DFT results

orthorhombic BaSO<sub>4</sub> (Pnma), (1 0 0) facet, 4.4 Å thick by HSE06 -> calculated smallest direct gap 6.580 eV
monoclinic InSbS (Cm) by HSE12 -> calculated smallest direct gap 1.832 eV, hole mass (harmonic mean over directions) 0.518 m_e
LiCaAs, (001) film, about 8 Å thick, with Cd for the outermost Ca by HISS -> calculated smallest direct gap 1.810 eV
orthorhombic Sc<sub>2</sub>Se<sub>3</sub> (Fddd), (0 0 1) facet, 5.7 Å thick by r²SCAN -> calculated smallest direct gap 1.524 eV [experimental value: bulk Sc2Se3 (Fddd): band gap = 2.13 eV]
trigonal Ba<sub>3</sub>Se<sub>2</sub>Po (P-3m1), (11-20) facet, 9.5 Å thick by HSE06 -> calculated smallest direct gap 2.434 eV
monoclinic In<sub>6</sub>TeS<sub>3</sub>Se<sub>2</sub> (Cm), two-dimensional crystal, number of layers: 2 by PBE0@PBE -> calculated smallest direct gap 2.462 eV
hexagonal Al<sub>3</sub>AsSb<sub>2</sub> (P6<sub>3</sub>mc) by MGGAC -> calculated smallest direct gap 1.559 eV
tetragonal Ga<sub>2</sub>AlNP<sub>2</sub> (I-4m2), (1 0 0) facet, 3.6 Å thick by HSE06 -> calculated smallest direct gap 2.079 eV
rhombohedral ordered Rb<sub>2</sub>Se<sub>0.5</sub>Te<sub>0.5</sub> (R-3m), (11-20) facet, 11.6 Å thick by N12-SX -> calculated smallest direct gap 2.304 eV
Ga<sub>3</sub>PAs<sub>2</sub>, (010)-cut slab, film thickness ca. 10 Å, Miller–Bravais indices {10-10} in the underlying hexagonal lattice by r²SCAN -> calculated smallest direct gap 1.481 eV
orthorhombic RaAg<sub>2</sub>SnS<sub>4</sub> (I222), (0 1 0) facet, 7.2 Å thick by PBEsol -> calculated smallest direct gap 1.628 eV
monoclinic Ga<sub>3</sub>AlN<sub>2</sub>As<sub>2</sub> (Cm), (0 1 0) facet, 3.5 Å thick by HSE06 -> calculated smallest direct gap 3.119 eV
tetragonal SrGaN (P4/nmm), (1 0 0) facet, 5.7 Å thick by HSE06 -> calculated smallest direct gap 1.364 eV
monoclinic Ag<sub>2</sub>Zn<sub>2</sub>TeO<sub>6</sub> (C2/m), (0 1 0) facet, 9.2 Å thick by N12-SX -> calculated smallest direct gap 2.412 eV
orthorhombic Sc<sub>2</sub>O<sub>2</sub>ClBr (Pmm2) by GW (G0W0@r2SCAN) -> calculated smallest direct gap 6.554 eV
cubic TlCl (Fm-3m) by sX-LDA -> calculated smallest direct gap 2.785 eV [experimental value: TlCl (Pm-3m): smallest direct gap = 3.42 eV]
orthorhombic PbO<sub>2</sub> (Pnma) by HSE06 (remark: doubtful) -> calculated smallest direct gap 0.656 eV
Pb3SnSe4 (C2/m), (010) surface, 10.7 Å film by HISS+SOC (remark: doubtful: the gap is so narrow that the bands may be crossed or inverted) -> calculated smallest direct gap 0.047 eV
monoclinic BaScAuS<sub>3</sub> (P2<sub>1</sub>/m) by HISS -> calculated smallest direct gap 1.315 eV, hole mass (harmonic mean over directions) 0.641 m_e
scheelite-type ScVO<sub>4</sub> (I4<sub>1</sub>/a), (1 0 1) facet, 13.2 Å thick by r²SCAN -> calculated smallest direct gap 2.931 eV [experimental value: bulk ScVO4 (I41/amd): optical gap = 3.49 eV (77 K, lowest band of the luminescence excitation spectrum)]
rhombohedral CdAlSbS (R3m), (11-20) facet, 4.3 Å thick by HSE06 -> calculated smallest direct gap 2.989 eV
monoclinic ordered In<sub>0.5</sub>Ga<sub>0.5</sub>S (C2/c), (0 0 1) facet, 11.9 Å thick by HSE06 -> calculated smallest direct gap 1.923 eV
Al2Ge2O7 (C2/c), (001) surface, 9.1 Å film by HSE06@PBE -> calculated smallest direct gap 5.424 eV
orthorhombic MgZrN<sub>2</sub> (Pnma) by PBEsol -> calculated smallest direct gap 1.364 eV